Calculated properties

BaAg2BSe4 (I-42m), (100) surface, 13.6 Å film / GGA-PBEsol / electron work function 5.1 eV
orthorhombic Ag1 K2 Se4 V1 (Fddd, #70), Te substituting for Se (Te_Se), site fraction 1/16 / HSE (remark: doubtful: a label or description may not fit the structure that was computed) / lattice parameter a 13.64 Å / b-axis length 6.055 Å / cell parameter along the c axis 13.58 Å
Zr5AlSb3 (P63/mcm), neutral Al vacancy, 36-atom cell / GGA-PBEsol / electronic density of states near the Fermi level (within about 0.4 eV) 0.561 states/eV per atom
orthorhombic Al1 Cr5 (Cmmm, #65) / GGA-PBEsol (remark: doubtful) / mean atomic volume 12 Å3/atom
Au6CuIn2 (P42/mnm), (001) surface, 6.0 Å film / r²SCAN / surface energy 1.0 J m⁻²
Nb2WMo, (110) film, about 9 Å thick, with Ta for the outermost Mo / r²SCAN / electron work function 4.7 eV
orthorhombic Ca1 Sb2 Zn2 (Amm2, #38), P substituting for Sb (PSb) (8-fold site), site fraction 1/12 / HSE (remark: doubtful: it includes the strain energy of another functional's geometry) / substitutional energy -0.1 eV
GaAl3AsP2Bi (Cm) / r²SCAN / mean atomic volume 24 Å3/atom
orthorhombic Cd3 Se8 Zn5 (Pmm2, #25), neutral interstitial H atom (H_i), periodic cell with 32 atoms / GGA-PBEsol (remark: doubtful: the moment doesn't fit the electron count, so bands are partly filled on this k-mesh) / total magnetic moment per cell 0.875 Bohr magnetons / maximum local spin moment 0.340 Bohr magnetons
tetragonal Ge2 La1 Pt1 Rh1 (P4/nmm, #129) / r²SCAN+SOC / formation enthalpy -1.0 eV/atom
tetragonal Co1 Pt3(100) surface (I4/mmm, #139), 5.7 Å thick film / r²SCAN+rVV10 / magnetization M 0.8 μB per atom
monoclinic In8 S3 Se3 Te2 (Pm, #6), neutral missing S atom (VS) (site 2 of 3), periodic cell with 32 atoms / r²SCAN+D3(BJ) / average displacement of first-nearest-neighbor atoms away from the defect site -0.188 Å / maximum atomic displacement in the host lattice 0.532 Å
hexagonal Ga3 Sb3 Y10 (P-62m, #189), neutral interstitial H atom (H_i), periodic cell with 32 atoms / mBEEF / electronic density of states near the Fermi level (within about 0.4 eV) 0.606 states/eV per atom
monoclinic Ag8 Al3 (C2/m, #12) / MS1 / mean atomic volume 16 Å3/atom
trigonal Al3 Cu2 (P-3m1, #164), Ca substituting for Cu (CaCu), site fraction 1/12 / LDA / electronic density of states near the Fermi level (within about 0.4 eV) 0.296 states/eV per atom
hexagonal Hf5 Si3 (P6_3/mcm, #193), Sb substituting for Si (SbSi), site fraction 1/12 / MS1 / electronic density of states near the Fermi level (within about 0.4 eV) 0.486 states/eV per atom
hexagonal Ge1 Nb3 Si2 Ti3(10-10) surface (P-62m, #189), 17.7 Å thick film / r²SCAN / surface energy 2.6 J m⁻²
tetragonal Hf1 Ir4 Sb4 Zr3 (P-42m, #111) / PET-OMat-S (machine-learned potential) / B_0 137 GPa
MgSiO3 post-perovskite (Cmcm), Cd substituting for Mg, 1 in 6 / HSE / lattice parameter a 2.701 Å / b-axis length 9.247 Å / cell parameter along the c axis 6.689 Å / avg. dopant–NN distance (8 neighbors) 2.284 Å / relative change in volume per atom 3.395 %
tetragonal Hf1 N5 Ti4 (I4/mmm, #139) / GGA-PBEsol / electronic density of states near the Fermi level (within about 0.2 eV) 0.407 states/eV per atom / Voigt–Reuss–Hill shear modulus 188.1 GPa / modulus of elasticity (Hill average) 463.6 GPa / C11 530.8 GPa / C12 221.5 GPa / C13 126.6 GPa [measured: Ti0.8Hf0.2N (alloy, Fm-3m): Young's modulus 447 GPa (film, Berkovich nanoindentation)]
o-hafnium oxide (Pca2_1, #29), Y substituting for Hf (YHf), x_Y = 12.5% / GGA-PBEsol / computed widest DOS gap near the Fermi level E_F 4.314 eV / computed HOMO-LUMO gap 0.000 eV [measured: undoped HfO2 (amorphous): band gap 5.7 eV (electron energy loss spectroscopy)]
hexagonal In1 Pd2 Sr1(11-20) surface (P6_3/mmc, #194), 9.2 Å thick film / HSE (remark: doubtful) / electronic density of states near the Fermi level (within about 0.2 eV) 0.321 states/eV per atom
trigonal Mo5 N8 V3 (P-3m1, #164), S substituting for N (S_N) (next to 3 Mo and 3 V), site fraction 1/16 / r²SCAN / lattice parameter a 5.717 Å / cell parameter along the c axis 5.539 Å / avg. dopant–NN distance (6 neighbors) 2.347 Å / relative change in volume per atom 3.579 %
orthorhombic Ge8 Mn1 Y4 (Pmm2, #25) / PBEsol+DMFT / largest long-lived d-shell local moment in the paramagnetic state 2.061 Bohr magnetons / max. instantaneous d moment 2.645 Bohr magnetons